Simulation summary

Crystal & Symmetry & Case & Method & Remark & IP [eV] & experiment \\
\hline
3R-MoS$_2$ & No. 160 & 2D sheet, 4 monolayers & r²SCAN+rVV10 & doubtful & 5.25 & MoS2 (2H monolayer, P63/mmc): ionisation energy = 6.02 eV (monolayer, UPS) \\
HfSiO$_4$ & No. 65 & (010) surface plane, 6.5 Å thin film & DFT-r2SCAN & - & 7.58 & - \\
Ga$_3$As$_2$P & No. 119 & (100) surface plane, 8.0 Å thin film & PBE0@PBE & - & 5.82 & - \\
FePSe$_3$ & No. 148 & 2D sheet, 1-layer & PBE+D3(BJ) & doubtful & 4.74 & - \\
InSbTe$_3$ & No. 160 & 2D sheet, 1-layer & PBE+D3(BJ) & doubtful & 4.81 & - \\
Pb2SnSeTe2 & P-3m1 & (10-10) surface, 15.7 Å film & DFT-PBE & - & 4.39 & - \\
Sc$_2$GaAl$_3$N$_6$ & No. 12 & (100) surface plane, 13.6 Å thin film & HSE03 & - & 4.25 & - \\
Tl3AsSe2S & Cm & (010) surface, 14.4 Å film & DFT-r2SCAN & - & 4.78 & - \\
ZrO$_2$ & No. 137 & (100) surface plane, 14.3 Å thin film & DFT-PBE & - & 5.70 & - \\
SiGe & Pmma & (001) surface, 22.2 Å film, hydrogen-capped & DFT-PBEsol & - & 4.49 & - \\
TiSn$_2$S$_3$Se$_3$ & No. 146 & 2D sheet, 1-layer & DFT (LDA) & doubtful & 6.18 & - \\
InGa$_2$Al$_3$As$_6$ & No. 8 & (010) surface plane, 18.3 Å thin film & WC & - & 5.05 & - \\